Calculated properties

According to PBE, InCoNi (space group P63/mmc) (at a pressure of 16 GPa) (remark: doubtful) has a magnetization M of 0.1 Bohr magnetons per atom.

According to PW91, aluminum niobate (space group P2/c) has a CBM effective mass of 1.39 m_e.

According to PBEsol, Fe2Ni2O (space group Cmmm) (-0.75% uniaxial strain along [001]) has a density of electronic states g(E) within roughly 0.2 eV on either side of the Fermi level of 0.685 states/eV per atom, a spin polarisation near the Fermi level of -49.71 %, a maximum local spin moment of 2.886 Bohr magnetons, a total energy per atom referenced to zero strain of 0.443 meV atom⁻¹ and an applied uniaxial stress (σ > 0 for tension) of -1.639 GPa.

According to PBEsol, Ag8O3S (space group P-42m) has a formation energy per atom of -0.1 eV atom⁻¹.

According to r2SCAN, Ti2HfSr3O9 (space group P4/mmm) (at a pressure of 5 GPa) has a calculated direct gap E_g,dir of 2.596 eV.

At the LDA level, GaAlO3 (space group Cm) (+2.4% shear strain between [001] and [010]) shows a calculated direct gap E_g,dir of 2.885 eV. Experimentally, GaAlO3 (alloy, R-3c) has a band gap of 6.45 eV (film, XPS energy-loss onset).

According to HSE06@PBE, MgPbSSe (space group R3m) (at a pressure of 2 GPa) has a calculated direct gap E_g,dir of 2.835 eV.

At the B3LYP level, scheelite-type RbTcO4 (space group I41/a) shows a calculated direct gap E_g,dir of 5.248 eV.

According to PET-MAD-S 1.6 (machine-learned potential), In2CN (space group P4/mmm) has a C44 of 101.6 GPa, a ν (Hill average) of 0.278, a longitudinal wave velocity of the polycrystalline aggregate of 5.762 km/s, an isotropic aggregate V_S of 3.196 km/s and a Θ_D (elastic) of 449.4 K.

According to SevenNet-l3i5 (machine-learned potential), chromium nitride (space group I4/mmm) (-1% [001] uniaxial strain) has a total energy per atom referenced to zero strain of 0.097 meV atom⁻¹ and an applied uniaxial stress (σ > 0 for tension) of -0.384 GPa.

At the PBEsol level, NiSb2 (space group Pnnm) shows a density of electronic states g(E) within roughly 0.2 eV on either side of the Fermi level of 0.410 states/eV per atom.

According to SevenNet-l3i5 (machine-learned potential), ZrTi3Se8 (space group P-4m2) has a formation energy per atom of -1.0 eV atom⁻¹.